Benchmark for C4H4Al2Br6N2 (P21/c)

### Volume
| source | value | notes |
|---|---|---|
| r2SCAN+rVV10 | 20.09 Å³/atom | calculated |
| measured | 20.47 Å³/atom | 123 K, diffraction |